First-principles data

We ran PET-OMat-S+D3(BJ) (machine-learned potential) on zinc-blende CdS [F-43m, cubic] (remark: without LO-TO splitting) and found that its highest-frequency Γ mode without LO–TO splitting is 232 cm-1. Experiment gives CdS (F-43m) a highest zone-centre phonon of 246 cm⁻¹ (film, 4.1 nm, 100 K, in situ resonant Raman).

We ran PBE on a two-dimensional structure of indium gallium selenide (InGaSe2) (-0.8% in-plane uniaxial strain perpendicular to the shortest lattice vector) (remark: without LO-TO splitting) and found that its highest-frequency Γ mode without LO–TO splitting is 262 cm-1.